DFT results

Compound & Symmetry & System & experiment & Functional & Remark & Result \\
\hline
ZnInPTe & R3m, rhombohedral & - & - & HSE06 & - & lattice constant a 7.354 Å; b 4.246 Å; unit-cell edge length c 7.399 Å; crystallographic density Dx 5.162 g/cc; mean NN distance 2.484 Å; average distance d_avg from P to the 4 nearest atoms 2.514 Å \\
Zn₄SeTe₃ & P4/mmm, tetragonal & - & - & TASK & - & density of states N(E) averaged over approximately EF ± 0.2 eV 0.276 states/eV per atom \\
ScAlGe & P2₁/m, monoclinic & - & - & HSE06 & - & computed band-gap energy 0.00 eV \\
BaHfSiO5 & C2/c & - & - & LDA & - & formation energy per atom -3.57 eV/atom \\
ZrSnSe₂Te₂ & P2/m, monoclinic & - & - & r2SCAN+rVV10 & - & mean bond length between the Sn site and its 6 nearest neighbours 2.877 Å \\
Hf₃S₂SeTe₃ & R3, rhombohedral & (0001) in-plane biaxial strain of -2% & - & HSE06+D3(BJ) & - & V/N 24.4 Å3/atom \\
Ti₄Mo₃Pt & Pmmm, orthorhombic & - & - & MACE-MPA-0 (machine-learned potential) & - & compression modulus 160 GPa \\
Li3YSc2S3Te3 & P31m & - & - & MS2 & - & V/N 24.6 Å3/atom \\
Zn₃Al₂Se₆ & R3, rhombohedral & - & - & SevenNet-0 (machine-learned potential) & - & shear modulus (VRH average) 20.22 GPa; Hill Young's modulus EH 51.54 GPa; elastic stiffness constant C11 63.89 GPa; elastic stiffness constant C12 25.68 GPa; elastic stiffness constant C13 20.88 GPa; elastic stiffness constant C33 81.63 GPa \\
tellurium trioxide & R3̄c, rhombohedral & (101̄0) in-plane biaxial strain of -0.8% & unstrained TeO3 (R-3c): volume = 11.35 Å³/atom (diffraction) & r2SCAN & - & V/N 11.4 Å3/atom \\
HfVTa₄Nb₄ & P1̄, triclinic & - & - & optPBE-vdW & - & density of states N(E) averaged over approximately EF ± 0.4 eV 1.457 states/eV per atom \\
CaZnAl & F-43m & - & - & MS1 & - & V/N 24.3 Å3/atom \\
Sr4ZnIn & P4/mmm & -2.4% uniaxial strain along [001] & - & r2SCAN+SOC & - & computed band-gap energy 0.00 eV \\
delta-AuSn & P63/mmc & +2.4% biaxial strain in the (0001) plane, other dimensions held & - & vdW-DF & without LO-TO splitting & highest Γ-point phonon frequency 124 cm^-1 \\
Ca₂La₄In₂SO & I4/mmm, tetragonal & - & - & PBEsol & - & formation energy per atom -1.21 eV/atom \\
CsRb₂KH₄ & P4/mmm, tetragonal & (001) in-plane biaxial strain of -3% & - & HSE06 & - & V/N 26.6 Å3/atom \\
V₆WO₁₂ & R3̄, rhombohedral & - & - & r2SCAN & - & V/N 10.1 Å3/atom \\
zinc telluride & F4̄3m, cubic & sheared by +4.5% between the [001] and [110] axes & unstrained ZnTe (F-43m): band gap = 2.3 eV (300 K) & LDA & - & computed band-gap energy 0.86 eV \\
Zn₃S₂Te & I4̄m2, tetragonal & - & - & RS-DDH & - & computed band-gap energy 2.16 eV \\
IrCoCu2Al4 & Cmm2 & - & - & PET-OMat-S (machine-learned potential) & - & V/N 13.1 Å3/atom \\
B2 PtAl & Pm3̄m, cubic & - & - & r2SCAN & - & V/N 14.4 Å3/atom \\
Cd₂HgAsI₃ & Pm, monoclinic & - & - & PBEsol & - & compression modulus 15 GPa \\
AlCoRhNi & Pmmm, orthorhombic & - & - & PBEsol+DMFT & - & largest screened d-shell local moment in the paramagnetic phase 1.048 μB; largest instantaneous d-shell moment m_inst 1.660 μB; ratio of the quasiparticle effective mass to the band mass 2.299 \\
Co6ZnGaGe4 & P6/mmm & - & - & r2SCAN & - & magnetic moment per atom 0.26 Bohr magnetons per atom \\